First-principles data

| crystal | space group | theory | result | lab value |
|---|---|---|---|---|
| LiRuGa2 | Fm-3m, #225 | rev-vdW-DF2 | ΔHf -0.31 eV atom⁻¹ | - |
| zinc cyanamide | R-3m, #166 | r2SCAN | volume per atom 10.6 Å³/atom | ZnCN2 (I-42d): volume 13.16 Å³/atom (293 K, diffraction) |
| BeMnTiO4 | Imma, #74 | r²SCAN+U | volume per atom 9.7 Å³/atom | - |
| CaLu2O4 | R-3m, #166 | the RPA on the volume (on PBEsol's orbitals) | equilibrium volume V0 within the random phase approximation (RPA) 13.44 Å³/atom | CaLu2O4 (Pnma): volume 13.29 Å³/atom (diffraction) |
| BiMgO2Br | P4mm, #99 | HSE06 | theoretical bandgap energy 3.35 eV | - |
| MnFeF6 | C2/c, #15 | PBE, unrelaxed | mean altermagnetic band splitting calculated with PBE 0.147 eV; maximum altermagnetic spin splitting (PBE) 0.41 eV; highest magnetic moment on any atomic site at the PBE level 3.73 Bohr magnetons | - |
| RbMn3AlO8 | R-3m, #166 | r²SCAN+rVV10 | ΔHf -2.34 eV atom⁻¹ | - |
| AgAuF8 | R-3, #148 | PBE | magnetization M 0.00 Bohr magnetons per atom | - |